Calculated properties

BaSrCuWO6 [I-4] was studied in vdW-DF-cx (remark: doubtful: it relaxed to a cell whose proportions differ from the given one's by over 8%), where its density of states within about 0.4 eV of the Fermi energy equals 0.313 states/eV per atom, its maximum local spin moment equals 0.000 μ_B and its mixing energy relative to Sr2CuWO6 and Ba2CuWO6 in the I4/m structure equals 12.17 meV per atom.

In3Al2AsP4 [Cm] was studied in PBE, where its V/N equals 24.6 Å³ per atom.

K5Cl3Br2 [C2/m] was studied in PBE, where its calculated E_g^dir equals 4.566 eV.

Within RPBE, the (111) face of carbon [Fd-3m] (8.2 Å film, hydrogen-capped) is found to have an electron affinity χ of 0.90 eV.

Within WC, the (110) surface of Cs2BrI [P4/mmm] (15.5 Å film) (remark: doubtful: it includes the strain energy of another functional's geometry) is found to have a specific surface energy of 0.13 J m⁻².

Ti2Ag [I4/mmm] was studied in LDA, where its formation energy per atom equals -0.09 eV atom⁻¹. In experiments on Ti2Ag (I4/mmm), the formation enthalpy is -0.02384 eV/atom (powder, direct synthesis calorimetry).

Within r2SCAN, a neutral C interstitial in Zr6CN5 [P-3m1] (36-atom cell) is found to have a greatest distance moved by any host atom of 0.632 Å.

Within PBE, the (11-20) face of In2CS [R3m] (9.6 Å film) is found to have an electron affinity χ of 4.45 eV.

The (0001) face of D024 TiNi3 (6.2 Å film) was studied in r2SCAN (remark: doubtful), where its density of states within about 0.2 eV of the Fermi energy equals 0.814 states/eV per atom.

NiPt3GeSi3 [Pm] was studied in WC (remark: doubtful: it includes the strain energy of another functional's geometry), where its mixing energy relative to Pt4GeSi3 and Ni4GeSi3 in the Pm structure equals 6.084 meV per atom.

Au4N3BrCl2 [C2] was studied in PBE+D3(BJ) (remark: doubtful: it includes the strain energy of another functional's geometry), where its mixing energy relative to Au4N3Cl3 and Au4N3Br3 in the C2 structure equals -8.430 meV per atom.

Within PBEsol+SOC, the (001) surface of rock-salt InAs [Fm-3m] (14.1 Å film) is found to have a density of states within about 0.2 eV of the Fermi energy of 0.589 states/eV per atom.

A 2D form of bismuth telluride [R-3m] (1 layer) was studied in LDA, where its calculated electronic band gap equals 1.02 eV. Experiment gives Bi2Te3 (R-3m) a band gap of 0.1 eV (film, 2 layers, Scanning tunnelling spectroscopy).

InGa2P2Sb [I-4m2] was studied in mBJ, where its calculated maximum gap around the Fermi energy equals 0.958 eV and its calculated energy gap between occupied and unoccupied states equals 0.958 eV.

Lead on the indium site in In2AlP2Sb [I-4m2] (1 in 10) was studied in r2SCAN, where its lattice parameter along the a axis equals 4.234 Å, its unit-cell parameter c equals 18.00 Å, its average bond length at the dopant site (4 nearest neighbors) equals 2.816 Å and its volume change per atom equals 1.497 %.

Within r2SCAN, the (11-20) face of rhombohedral perovskite BiAlO3 (8.0 Å film) is found to have an ionization potential (IP) of 5.87 eV.

The (001) face of low cristobalite (silica) (8.8 Å film) was studied in vdW-DF-cx (remark: doubtful: it includes the strain energy of another functional's geometry), where its specific surface energy equals 2.07 J m⁻². In experiments on SiO2 (phase not stated), the mean surface energy is 0.287 J/m² (surface free energy in vacuo).

Neutral antisite niobium on the aluminum sublattice (site 1 of 5) in NbMoAl10 [P312] (36-atom cell, from the pure elements) was studied in rev-vdW-DF2 (remark: doubtful: it includes the strain energy of another functional's geometry), where its defect formation energy equals 0.32 eV.

Within PET-OMat-S (machine-learned potential), selenium on the bismuth site in Tl2SbBi [P4/mmm] (1 in 8) is found to have a substitution energy of -0.19 eV.

Within HSE06@PBE, antimony on the sulfur site in orthorhombic silicon disulfide (1 in 24) is found to have a calculated energy gap between occupied and unoccupied states of 1.500 eV, a total magnetization of the cell of 1 μ_B and a maximum local spin moment of 0.287 μ_B.

The (100) face of Pb4SnSe5 [I4/mmm] (8.6 Å film) was studied in vdW-DF-cx, where its calculated electronic band gap equals 0.81 eV.

VMnP [P4/nmm] was studied in PBE, where its V/N equals 12.1 Å³ per atom.

The (11-20) face of CuZn [R-3m] (6.6 Å film) was studied in PBEsol, where its electron work function equals 4.34 eV.

Within PBE, the (11-20) face of InGaN2 [R3m] (6.8 Å film) is found to have a mean nearest-neighbour distance of 1.963 Å, a height difference between the highest and lowest nuclei in the film of 5.466 Å and a shortest interatomic distance d_min of 1.876 Å.

Within MACE-MPA-0 (machine-learned potential), Na2TaNbS6 [R3] is found to have a V/N of 22.2 Å³ per atom.

Within PBE+D3, a 2D form of epsilon-gallium selenide (1 layer) is found to have a hole conductivity effective mass (directional harmonic mean) of 2.989 mₑ.

Within PET-OMat-S (machine-learned potential), aluminum on the silicon site in A15 trimolybdenum silicide (1 in 8) is found to have a substitution energy of 0.34 eV.

Within r2SCAN+D4, the neutral aluminum vacancy in cubic cesium hexafluoroaluminate (40-atom cell) is found to have a total magnetization of the cell of 3 μ_B and a maximum local spin moment of 0.406 μ_B.

CoIr [P4/mmm] was studied in PBEsol, where its V/N equals 12.2 Å³ per atom.

Within PBE, the (100) surface of SnGe [Fmmm] (5.5 Å film) is found to have a mean nearest-neighbour distance of 2.684 Å, a height difference between the highest and lowest nuclei in the film of 2.776 Å and a shortest interatomic distance d_min of 2.525 Å.

Oxygen on the nitrogen site (next to 6 Sc) in Sc3InN4 [P4/mmm] (1 in 16) was studied in PBEsol, where its calculated energy gap between occupied and unoccupied states equals 0.000 eV.

Within PET-OMat-S (machine-learned potential), the neutral selenium vacancy (site 3 of 4) in TiSn3S4Se4 [P3m1] (36-atom cell, from the pure elements) (remark: doubtful: it includes the strain energy of another functional's geometry) is found to have a defect formation energy of 0.90 eV.